ordered Zr$_{0.5}$Ti$_{0.5}$C [P4/mmm] by LDA → density of electronic states g(E) within roughly 0.2 eV on either side of the Fermi level 0.154 states/eV per atom, avg. Fermi velocity v$_{F}$ 5.059 10⁵ m/s, total energy with respect to the C2/m structure 23.68 meV atom⁻¹
HfCoSi [F-43m] by PBEsol → density of electronic states g(E) within roughly 0.2 eV on either side of the Fermi level 1.715 states/eV per atom, avg. Fermi velocity v$_{F}$ 1.653 10⁵ m/s, spin polarization P close to the Fermi level -8.63 %, maximum site-projected spin moment 0.163 Bohr magnetons
W$_{3}$GeSi$_{5}$ [Fmm2], +1.5% (001) biaxial strain by r²SCAN+D3(BJ)-ATM (remark: doubtful: the average over energy may be far from the value at the Fermi level itself, and can even change the other way) → density of electronic states g(E) within roughly 0.2 eV on either side of the Fermi level 0.074 states/eV per atom
Li [Im-3m] by PBE → density of electronic states g(E) within roughly 0.2 eV on either side of the Fermi level 0.481 states/eV per atom, avg. Fermi velocity v$_{F}$ 8.348 10⁵ m/s, Drude plasma energy ħω_p averaged over directions 6.720 eV, ρ$_{0λ}$ averaged over transport directions 9.385 10⁻¹⁶ Ω m² [expt.: plasma energy 6.4 eV (by fitting optical data)]
CuGaO$_{2}$ [R3m], +2.4% (10-10) biaxial strain by revPBE → density of electronic states g(E) within roughly 0.2 eV on either side of the Fermi level 0.337 states/eV per atom, avg. Fermi velocity v$_{F}$ 1.705 10⁵ m/s
HfSnS4 [Cmmm] by PBE → density of electronic states g(E) within roughly 0.2 eV on either side of the Fermi level 0.075 states/eV per atom
Sc$_{2}$Pd$_{3}$Al$_{3}$ [P-4m2], +0.75% (001) biaxial strain by PBE → density of electronic states g(E) within roughly 0.2 eV on either side of the Fermi level 0.751 states/eV per atom
ScAu$_{2}$ [P6/mmm], under an applied pressure of 3 GPa by WC → density of electronic states g(E) within roughly 0.2 eV on either side of the Fermi level 0.786 states/eV per atom, avg. Fermi velocity v$_{F}$ 4.117 10⁵ m/s
TlSrHg2 [Fm-3m] by WC → density of electronic states g(E) within roughly 0.2 eV on either side of the Fermi level 0.511 states/eV per atom, avg. Fermi velocity v$_{F}$ 8.734 10⁵ m/s
Zr$_{2}$VCN$_{2}$ [P3m1] by PBEsol → density of electronic states g(E) within roughly 0.2 eV on either side of the Fermi level 0.412 states/eV per atom
elpasolite Rb$_{2}$KVF$_{6}$ by PBE → density of electronic states g(E) within roughly 0.2 eV on either side of the Fermi level 0.756 states/eV per atom, spin polarization P close to the Fermi level 100 %, maximum site-projected spin moment 1.640 Bohr magnetons
NiAl3 [R-3m], +0.75% biaxial strain in the (0001) plane by rev-vdW-DF2 → density of electronic states g(E) within roughly 0.2 eV on either side of the Fermi level 0.316 states/eV per atom
Th$_{2}$SbPTe$_{2}$ [P-4m2] by PBEsol → density of electronic states g(E) within roughly 0.2 eV on either side of the Fermi level 0.409 states/eV per atom
Zr$_{5}$CN$_{4}$ [R-3m], under an applied pressure of 6 GPa by PW91 → density of electronic states g(E) within roughly 0.2 eV on either side of the Fermi level 0.321 states/eV per atom
Co$_{5}$AgCu$_{2}$ [Pm], +1.6% (100) biaxial strain by PBE → density of electronic states g(E) within roughly 0.2 eV on either side of the Fermi level 1.048 states/eV per atom, spin polarization P close to the Fermi level -72.61 %, maximum site-projected spin moment 1.734 Bohr magnetons, E$_{strain}$ 4.755 meV atom⁻¹, average in-plane normal stress (+ tensile, − compressive) 3.858 GPa
Se [Pmma] by PBE+D3(BJ) → density of electronic states g(E) within roughly 0.2 eV on either side of the Fermi level 0.466 states/eV per atom, avg. Fermi velocity v$_{F}$ 11.31 10⁵ m/s
Ga2AlAsSb2 [I-4m2] by PBEsol (remark: doubtful: the k-mesh, or the interpolation on it, may be too coarse) → density of electronic states g(E) within roughly 0.2 eV on either side of the Fermi level 0.367 states/eV per atom
CSi$_{7}$ [R3] by LDA (remark: doubtful) → density of electronic states g(E) within roughly 0.2 eV on either side of the Fermi level 0.131 states/eV per atom
RuNi [Pm-3m] by PBE → density of electronic states g(E) within roughly 0.2 eV on either side of the Fermi level 1.194 states/eV per atom, avg. Fermi velocity v$_{F}$ 4.049 10⁵ m/s, total energy with respect to the P3m1 structure 127.4 meV atom⁻¹
CrTaS$_{2}$Se$_{2}$ [P3m1], -1.5% (0001) biaxial strain by rev-vdW-DF2 → density of electronic states g(E) within roughly 0.2 eV on either side of the Fermi level 0.485 states/eV per atom, E$_{strain}$ 6.338 meV atom⁻¹, average in-plane normal stress (+ tensile, − compressive) -3.547 GPa
LaSe [Fm-3m], on the lattice of LaS by SCAN → density of electronic states g(E) within roughly 0.2 eV on either side of the Fermi level 0.504 states/eV per atom, avg. Fermi velocity v$_{F}$ 7.978 10⁵ m/s
cubic V$_{3}$Si, +1% (111) biaxial strain by LDA → density of electronic states g(E) within roughly 0.2 eV on either side of the Fermi level 1.526 states/eV per atom, E$_{strain}$ 2.348 meV atom⁻¹, average in-plane normal stress (+ tensile, − compressive) 3.149 GPa
Ba$_{3}$Al$_{2}$Sn$_{2}$ [Immm] by vdW-DF-C09 → density of electronic states g(E) within roughly 0.2 eV on either side of the Fermi level 0.356 states/eV per atom
rutile VO$_{2}$ by r²SCAN → density of electronic states g(E) within roughly 0.2 eV on either side of the Fermi level 0.451 states/eV per atom, spin polarization P close to the Fermi level 100 %, maximum site-projected spin moment 0.888 Bohr magnetons
RuCoAl$_{2}$ [P4/mmm], under +4.5% shear between [110] and [001] by PBEsol → density of electronic states g(E) within roughly 0.2 eV on either side of the Fermi level 0.585 states/eV per atom, avg. Fermi velocity v$_{F}$ 3.820 10⁵ m/s, E$_{strain}$ 10.31 meV atom⁻¹, shear stress σ$_{s}$ 5.997 GPa
SrAl2SnO6 [P4/mmm], at 8 GPa by r²SCAN → density of electronic states g(E) within roughly 0.2 eV on either side of the Fermi level 0.075 states/eV per atom
L12 Ni$_{3}$Fe [Pm-3m] by LDA → density of electronic states g(E) within roughly 0.2 eV on either side of the Fermi level 0.772 states/eV per atom, avg. Fermi velocity v$_{F}$ 3.073 10⁵ m/s, spin polarization P close to the Fermi level -59.95 %, maximum site-projected spin moment 2.704 Bohr magnetons [expt.: ordered moment 2.75 μB (for Fe, neutron diffraction)]
NbTiSe$_{3}$Te [P3m1], +0.75% (0001) biaxial strain by r²SCAN (remark: doubtful: the average over energy may be far from the value at the Fermi level itself, and can even change the other way) → density of electronic states g(E) within roughly 0.2 eV on either side of the Fermi level 0.838 states/eV per atom
WP [P-6m2], [11-20] axis strained uniaxially by -2% by r²SCAN → density of electronic states g(E) within roughly 0.2 eV on either side of the Fermi level 0.359 states/eV per atom, avg. Fermi velocity v$_{F}$ 7.096 10⁵ m/s
CrMoN$_{2}$ [Pmm2], -1% (001) biaxial strain by PBE → density of electronic states g(E) within roughly 0.2 eV on either side of the Fermi level 0.634 states/eV per atom, avg. Fermi velocity v$_{F}$ 3.476 10⁵ m/s, E$_{strain}$ 4.682 meV atom⁻¹, average in-plane normal stress (+ tensile, − compressive) -8.100 GPa
Ge$_{4}$C [C2/m] by LDA → density of electronic states g(E) within roughly 0.2 eV on either side of the Fermi level 0.046 states/eV per atom, isotropic shear modulus μ (Hill approximation) 74.95 GPa, Young's modulus E in the Hill approximation 180.2 GPa
cubic perovskite BaRuO$_{3}$ [Pm-3m], under +0.75% shear between [110] and [001] by PBEsol → density of electronic states g(E) within roughly 0.2 eV on either side of the Fermi level 0.677 states/eV per atom, spin polarization P close to the Fermi level 3.70 %, maximum site-projected spin moment 0.647 Bohr magnetons, E$_{strain}$ 0.201 meV atom⁻¹, shear stress σ$_{s}$ 0.694 GPa